crystal	symmetry	system	lab value	method	remark	result
Al5InP2As3Sb	No. 1	-	-	DFT-r2SCAN	doubtful	average electron effective mass 0.46 m_e
CdO	-	(001) film, about 12 Å thick, with Zn for the outermost Cd	-	revPBE+D3(BJ)	-	theoretical Eg 0.00 eV
LaPt2GeSi	No. 25	(0 1 0) surface, film 15.1 angstroms in thickness	-	DFT-PBEsol	-	workfunction 4.09 eV
NaLi2Ga3S3Se3	No. 157	-	-	DFT-PBE	-	K0 49 GPa
InGaBi2	No. 137	-	-	rSCAN	doubtful	electronic DOS in a window of about ±0.2 eV centered on the Fermi energy 0.255 states/eV per atom
trigonal tellurium	-	(0001) surface, film 9.9 angstroms in thickness	bulk Te (P3121): band gap 0.33 eV (298 K)	r²SCAN+D4	-	theoretical Eg 0.00 eV
NbVB4	Immm	-	-	PET-MAD-S 1.6 (machine-learned potential)	-	V/N 8.6 Å³/atom
wurtzite boron nitride	-	-	BN (h-BN, P63/mmc): band gap 6.1 eV	DFT-HSE06	-	theoretical width of the largest electronic gap close to EF 6.519 eV; theoretical energy of the lowest unoccupied state relative to the highest occupied state 6.519 eV
Ru2Ni3PtAl6	No. 8	-	-	DFT-r2SCAN	-	electronic DOS in a window of about ±0.4 eV centered on the Fermi energy 0.374 states/eV per atom; ΔE_mix vs. Cmmm RuNi2Al3 and Cmmm RuPt2Al3 3.814 meV per atom
iron monoboride	-	(001)-oriented slab, ~7 Å thick, outermost B replaced by Ga	-	RPBE	-	electronic DOS in a window of about ±0.2 eV centered on the Fermi energy 0.649 states/eV per atom; spin polarisation of the electronic states near the Fermi level -29.72 %; highest spin moment of any atom 1.738 Bohr magnetons
InGaS3	C2/m	(110) surface, 11.0 Å film	bulk InGaS3 (P61): band gap 2.73 eV (imaging spectroscopic ellipsometry)	DFT-HSE06	-	theoretical minimum direct band gap 1.093 eV
CdCl2-type NiI2	R-3m	sheet, 2 layers	-	PBE+D3(BJ)	not the ground state	nearest-neighbor distance averaged over all atoms 2.713 angstrom; thickness d from the bottommost to the topmost atom 9.523 angstrom; mean layer spacing 6.494 angstrom
rock-salt zinc monoxide	No. 225	-	ZnO (wurtzite, P63mc): band gap 3.37 eV	DFT-r2SCAN	-	theoretical Eg 1.57 eV
Li2CuO2	Immm	-	-	DFT-r2SCAN	-	electronic DOS in a window of about ±0.2 eV centered on the Fermi energy 0.605 states/eV per atom
BeGeAsP	Pm	neutral Ge interstitial, 32-atom cell	-	DFT-PBE	-	largest displacement of a host atom 0.177 angstrom
ScAlN2	No. 166	(11-20) surface, film 9.1 angstroms in thickness	-	PET-OMat-S (machine-learned potential)	-	γ_surf 2.46 J/m^2
Y2Sc2AlPN4	No. 44	(0 1 0) surface, film 4.5 angstroms in thickness	-	SCAN	-	workfunction 2.63 eV
Sr2Co2O5	No. 123	-	SrCoO2.5 (Ima2): ordered moment 3.12 μB (for Co, give or take 0.13, the larger of two, on the octahedral site, at 10 K, by neutron diffraction, on a powder)	DFT-PBEsol	-	highest spin moment of any atom 2.154 Bohr magnetons
LiBeAs	No. 129	(1 0 0) surface, film 7.5 angstroms in thickness	-	DFT-PBEsol	-	ionization potential 4.17 eV
gallium monophosphide	-	(110)-oriented slab, with a thickness of about 8 Å	-	DFT-HSE06	-	electron affinity χ 3.92 eV
YFe4Al8	No. 139	V_Al^0 (14-fold site), 26-atom supercell	-	DFT-PBE	-	electronic DOS in a window of about ±0.4 eV centered on the Fermi energy 0.637 states/eV per atom; spin polarisation of the electronic states near the Fermi level -32.30 %; total magnetization of the cell 10.98 Bohr magnetons; highest spin moment of any atom 1.578 Bohr magnetons
Pt6GeSi5	No. 6	-	-	DFT-PBE	-	enthalpy of formation -0.57 eV/atom
Ta2NbSi6	No. 21	-	-	r²SCAN+rVV10	doubtful: it includes the strain energy of another functional's geometry	enthalpy of formation -0.50 eV/atom
orthorhombic tridymite (silicon(IV) oxide)	No. 20	(1 1 0) surface, film 4.4 angstroms in thickness	SiO2 (phase not stated): mean surface energy 0.307 J/m² (silica)	MACE-MPA-0 (machine-learned potential)	-	γ_surf 0.57 J/m^2
Ag6InSn	No. 25	Mg_In, sublattice concentration 1/4	-	r²SCAN+rVV10	-	electronic DOS in a window of about ±0.4 eV centered on the Fermi energy 0.269 states/eV per atom
rock-salt rubidium bromide	-	(0 0 1) surface, film 6.8 angstroms in thickness	bulk RbBr (Fm-3m): band gap 7.7 eV (single crystal)	LDA (VWN)	-	theoretical minimum direct band gap 4.186 eV
CuAu-ordered AlGaN2	P-4m2	-	-	HSE06@PBE	-	theoretical Eg 4.18 eV
Sr6AlGaN6	No. 174	C_N (next to 1 Ga), sublattice concentration 1/12	-	DFT-r2SCAN	-	total magnetization of the cell 1 Bohr magnetons; highest spin moment of any atom 0.462 Bohr magnetons
TaNb2N3	No. 38	W_Ta, 11.1% W doping	-	DFT-PBE	-	electronic DOS in a window of about ±0.4 eV centered on the Fermi energy 0.084 states/eV per atom
PbSnSeTe	No. 160	(11-20) surface, film 8.9 angstroms in thickness	-	DFT-PBE	-	γ_surf 0.20 J/m^2
Sn3GeSi8	Cm	neutral Sn-on-Si antisite (site 4 of 8), 36-atom cell, from the pure elements	-	MACE-MPA-0 (machine-learned potential)	-	E_f 0.06 eV
SnGe4STe4	R3m	(11-20) surface, 6.3 Å film	-	DFT-PBE	-	theoretical minimum direct band gap 0.749 eV